* cubic triiron aluminide (Fe₃Al) (Fm3̄m, cubic): DFT-LDA effective isotropic shear modulus μ 118 GPa, polycrystalline elastic modulus E 303 GPa, Poisson's ratio of a randomly oriented polycrystal 0.285, c11 323 GPa, c12 191 GPa, c13 191 GPa; vs experiment: Young's modulus 141 GPa, C11 179 GPa (sound velocities), C12 131 GPa (sound velocities)